Calculated properties

DFT (LDA) gives tetragonal barium zirconium hafnium oxide (Ba₃ZrHf₂O₉) (P4/mmm) (uniaxially strained by -1.5% along [001]) an electron effective mass of 0.49 m₀.
DFT-PBEsol predicts that tetragonal hafnium oxide (HfO₂) (P4₂/mnm) (at the lattice parameters of TiO₂) has a calculated minimum direct band gap of 4.158 eV. As measured, unstrained HfO2 (monoclinic, P21/c) has a smallest direct gap of 5.61 eV (powder, 300 K, diffuse reflectance).
revPBE gives AuSn2 (Fm-3m) a DOS within ~0.2 eV of EF of 0.578 states/eV per atom.
DFT-PBEsol gives trigonal Gd₂O₂Se (P3̄m1) (uniaxially strained by +0.75% along [0001]) a total magnetic moment per atom of 2.80 μB per atom.
HSE06@PBE gives tetragonal Cd₆STe₅ (P4̄m2) a calculated bandgap of 1.29 eV.
DFT-PBE gives hexagonal intermetallic PrHg₂ (P6/mmm) (shear strain of +1.2% between the [11̄00] and [0001] directions) (remark: not the ground state) a calculated bandgap of 0.00 eV.
GW (G0W0 from PBEsol) gives HfZr3O8 (P-4m2) a calculated bandgap of 5.75 eV.
GFN1-xTB (tight binding) predicts that monoclinic W₄S₅Se₃ (Cm) (Cm ordered phase, 45% dissimilar pairs) has an energy relative to the Cm ordering with 35% unlike pairs of -0.426 meV per atom.
r2SCAN+D3(BJ)-ATM predicts that tetragonal In₅PAs₄ (I4̄) ((001) in-plane biaxial strain of +2%) has a volume of 28.1 Å3/atom.
PBE0@PBE gives monoclinic mercury zinc telluride (HgZn₇Te₈) (Pm) ((010) in-plane biaxial strain of -1.5%) a calculated minimum direct band gap of 2.443 eV.
BLYP gives cubic lithium vanadium sulfide (Li₃VS₄) (P4̄3m) a GH of 6.37 GPa, an isotropic Young's modulus in the Voigt–Reuss–Hill (VRH) scheme of 15.93 GPa, a stiffness matrix element C11 of 27.99 GPa, a stiffness matrix element C12 of 1.94 GPa and a stiffness matrix element C44 of 3.77 GPa.
r2SCAN+rVV10 predicts that tungstenite (WS₂) (P6₃/mmc) has a calculated minimum direct band gap of 1.898 eV. Experiment gives it a smallest direct gap of 1.97 eV (spectroscopic ellipsometry).
SCC-DFTB (tight binding) gives diamond cubic Si (Fd-3m) a bulk modulus B of 98 GPa. When Si (Fd-3m) is measured, the bulk modulus is 102 GPa (diamond structure, single crystal).
PBE+D3(BJ) predicts that trigonal hafnium vanadium selenide (HfVSe₄) (P3̄m1) ((0001) in-plane biaxial strain of +2%) has an ε⊥ (normal to the (0001) plane) of -1.216 %.
r2SCAN+D3(BJ) gives orthorhombic intermetallic CdGa₂Bi₂ (Cmmm) a volume of 26.1 Å3/atom.
rigid-ion Morse (force field) gives tetragonal GeSiO₄ (I4̄m2) (remark: without LO-TO splitting) a highest-frequency Γ mode without LO–TO splitting of 880 1/cm.
rSCAN gives trigonal scandium iron aluminum oxide (ScFeAl₂O₆) (P3̄m1) (remark: not the ground state; doubtful) a hole effective mass (harmonic mean over directions) of 2.612 m₀.
PBE+D3(BJ) gives trigonal ReHfS₂Se₂ (P3m1) an a-axis length of 3.431 Å, a cell length c of 12.08 Å, a D_calc of 7.915 g/cm^3, an average nearest-neighbour interatomic distance of 2.509 Å, a minimum first-shell coordination distance d_min of Hf of 2.521 Å and a maximum first-shell Hf–neighbour separation r_max of 2.647 Å.
DFT-PBEsol gives orthorhombic magnesium zinc oxide (MgZnO₂) (Cmmm) a calculated minimum direct band gap of 1.918 eV. Experimentally, MgZnO2 (alloy, P63mc) has a band gap of 4.5 eV (film).
r2SCAN+D3(BJ) predicts that tetragonal Mg₄SiGe (P4/mmm) (uniaxially strained by -3% along [100]) has a ΔE vs. the undeformed cell of 7.546 meV per atom and a uniaxial stress (tension positive) of -3.902 GPa.
DFT-PBEsol predicts that CrTaC2 (R-3m) (spins alternating (10-11) planes) has a volume of 9.8 Å3/atom.
DFT-PBEsol gives rhombohedral ZnSiO₃ (R32) a stiffness matrix element C33 of 432.2 GPa and a stiffness matrix element C44 of 86.68 GPa.
DFT (r2SCAN) gives a sheet of HfSeTe (+6% biaxial strain in its plane) (remark: doubtful) a VBM depth below vacuum of 5.53 eV.
DFT-PBE gives rhombohedral HgCdSTe (R3m) a bulk modulus B of 39 GPa.